{"compound": "In2GaSe2S", "space_group": "No. 8", "system": "(100) biaxial strain, ε = +0.8%", "method": "PBE+D3(BJ)", "volume [Å³/atom]": 27.0}
{"compound": "vacancy-ordered double perovskite Cs2TeCl6", "system": "uniaxially strained by -0.8% along [110]", "method": "PBE", "volume [Å³/atom]": 34.5, "experiment": "unstrained Cs2TeCl6 (Fm-3m): volume 31.69 Å³/atom (diffraction)"}
{"compound": "LaTaO4", "space_group": "No. 115", "method": "SevenNet-l3i5 (machine-learned potential)", "volume [Å³/atom]": 12.8, "experiment": "LaTaO4 (Cmc21): volume 13.63 Å³/atom (diffraction)"}
{"compound": "ZrRuSi", "space_group": "P-62m", "system": "at 6 GPa", "method": "PBEsol", "volume [Å³/atom]": 15.1, "experiment": "ZrRuSi (P-62m) at ambient pressure: volume 15.78 Å³/atom (diffraction)"}
{"compound": "hexagonal Co2Ge", "space_group": "No. 194", "method": "r²SCAN", "volume [Å³/atom]": 11.2}
{"compound": "Na4TiP2O9", "space_group": "No. 67", "method": "r²SCAN", "volume [Å³/atom]": 12.9}
{"compound": "ordered In0.5Ga0.25Al0.25N", "space_group": "No. 8", "method": "PBE", "volume [Å³/atom]": 13.6}
{"compound": "ordered SnSe0.5S1.5", "space_group": "No. 166", "method": "WC", "volume [Å³/atom]": 24.3}
{"compound": "Zr3O", "space_group": "No. 167", "method": "PBE", "volume [Å³/atom]": 18.1, "experiment": "volume 17.83 Å³/atom (diffraction)"}
{"compound": "NbZrTi2Si8", "space_group": "Amm2", "method": "PBEsol", "volume [Å³/atom]": 14.7}
{"compound": "ordered Sn0.25Si0.25Ge0.5", "space_group": "No. 156", "system": "(0001) biaxial strain, ε = -1.5%", "method": "GFN1-xTB (tight binding)", "volume [Å³/atom]": 25.0}
{"compound": "Al2Cu", "space_group": "No. 164", "method": "EAM (force field)", "volume [Å³/atom]": 13.8, "experiment": "Al2Cu (I4/mcm): volume 14.96 Å³/atom (diffraction)"}
{"compound": "Ga4Al2N3Sb3", "space_group": "No. 8", "method": "PET-MAD-S 1.6 (machine-learned potential)", "volume [Å³/atom]": 18.3}
{"compound": "PbHgTe2", "space_group": "No. 156", "method": "SevenNet-l3i5 (machine-learned potential)", "volume [Å³/atom]": 42.4}
{"compound": "Pb6SnSe7", "space_group": "No. 139", "system": "uniaxially strained by +2% along [001]", "method": "PBE", "volume [Å³/atom]": 30.2}
{"compound": "Li2ScAsS4", "space_group": "C2/m", "method": "MS2", "volume [Å³/atom]": 17.8}
{"compound": "Mn2Pd", "space_group": "P-3m1", "method": "PBEsol", "remark": "doubtful", "volume [Å³/atom]": 11.8}
{"compound": "WMo2", "space_group": "P-3m1", "system": "-0.5% biaxial strain in the (0001) plane", "method": "LDA", "volume [Å³/atom]": 15.1}
{"compound": "MgSi2O4", "space_group": "No. 74", "method": "LDA", "volume [Å³/atom]": 10.3}
{"compound": "Ta3MnGa2C", "space_group": "Fd-3m", "method": "PBE", "volume [Å³/atom]": 14.1}
{"compound": "ordered PbZr0.5Hf0.5O3", "space_group": "No. 99", "method": "BLYP", "volume [Å³/atom]": 15.3}
{"compound": "CdZnO2", "space_group": "P3m1", "method": "revPBE+D3", "volume [Å³/atom]": 14.4}
{"compound": "Al2WHfN4", "space_group": "No. 156", "method": "PET-OMat-S (machine-learned potential)", "volume [Å³/atom]": 10.0}
{"compound": "LiPt7", "space_group": "Fm-3m", "method": "PET-OMAD-S (machine-learned potential)", "volume [Å³/atom]": 14.5, "experiment": "volume 14.41 Å³/atom (diffraction)"}